When FeCuN [P4/nmm] (at 12 GPa) is calculated with r2SCAN, the lowest zone-center optical phonon frequency (negative if imaginary) is 88.11 cm^-1.

When S2W [P63mc] is calculated with r²SCAN+rVV10 (remark: without LO-TO splitting), the highest-frequency Γ mode without LO–TO splitting is 387 cm^-1. Experiment gives S2W (P63/mmc) a highest zone-centre phonon of 438 cm⁻¹ (at 300 K, by infrared reflectance, on a pressed pellet).

We ran PBEsol+D3 on ClLuO4Sb2 [P4/mmm] (remark: doubtful: it includes the strain energy of another functional's geometry) and found that its formation energy from the elements is -2.13 eV atom⁻¹.

We ran PBEsol on 3R-AgInO2 (+0.8% biaxial strain in the (11-20) plane) and found that its unit cell dimension c is 18.97 angstrom, its crystal density is 7.161 g cm⁻³, its avg. NN distance r_NN is 2.101 angstrom, its minimum distance from Ag to its nearest neighbors is 2.074 angstrom, its largest Ag–ligand distance in the first coordination shell is 2.074 angstrom and its ε_zz (z normal to the (11-20) plane) is -0.739 %. In experiments on unstrained AgInO2 (3-layer polytype, R-3m), a = 3.277, c = 18.887 Å (powder XRD).